When a 2D slab of MoSSe is calculated with PBE, the calculated direct gap E_g,dir is 1.676 eV. We ran PET-OMat-S (machine-learned potential) on CrIr3Si4 (space group R3, #146) and found that its volume per atom is 14 A^3/atom. We ran r2SCAN+D4 on Cd2SSe (space group P4/mmm, #123) (-1.6% uniaxial strain along [001]) (remark: without LO-TO splitting) and found that its ω_max(Γ) is 227 cm^-1. We ran PBE on Ga3Al2N2As3 (space group R3m) (-1.5% uniaxial strain along [0001]) and found that its N(E) within ~0.2 eV of E_F is 0.082 states/eV per atom, its ΔE vs. the undeformed cell is 2.149 meV per atom and its σ_uniaxial (tensile > 0) is -2.469 GPa. When rock-salt CrN is calculated with PBE (remark: not the ground state; doubtful), the volume per atom is 9 A^3/atom. When it is measured, the volume is 8.92 Å³/atom (diffraction). We ran rigid-ion Morse (force field) on BaAl2ZrO6 (space group I-42m, #121) (remark: without LO-TO splitting) and found that its ω_max(Γ) is 828 cm^-1. We ran non-SCC DFTB (tight binding) on α-quartz SiO2 (space group P3221, #154) (-1.2% uniaxial strain along [0001]) and found that its ΔE vs. the undeformed cell is 0.368 meV per atom and its σ_uniaxial (tensile > 0) is -0.819 GPa. We ran PBEsol on HfSiC2 (space group P63mc, #186) (at 5 GPa) and found that its lowest zone-center optical phonon frequency (negative if imaginary) is 39.87 cm^-1. When zinc-blende GaP (space group F-43m) (-2% biaxial strain in the (110) plane) is calculated with PBEsol, the hole effective mass m_h* harmonically averaged over directions is 0.219 m0, the ΔE vs. the undeformed cell is 9.909 meV per atom and the mean in-plane normal stress in the tension-positive convention is -3.877 GPa. Experimentally, unstrained GaP (F-43m) has a hole mass of 0.6 m_e (weighted average). We ran PBEsol on FeCo2Ni3 (space group C2/m) (at 20 GPa) and found that its density of states at the Fermi level is 1.049 states/eV per atom, its spin polarisation of the electronic states near the Fermi level is -66.46 % and its largest local spin magnetic moment μ_spin is 2.507 μB. We ran PBEsol on CuAu-ordered GaInP2 (space group P-4m2, #115) (+2.4% biaxial strain in the (001) plane) and found that its volume per atom is 23 A^3/atom. We ran PET-OMAD-S (machine-learned potential) on Sr3ZrTi2O9 (space group P-3m1, #164) (-1.5% biaxial strain in the (11-20) plane) and found that its ΔE vs. the undeformed cell is 5.866 meV per atom and its mean in-plane normal stress in the tension-positive convention is -5.150 GPa.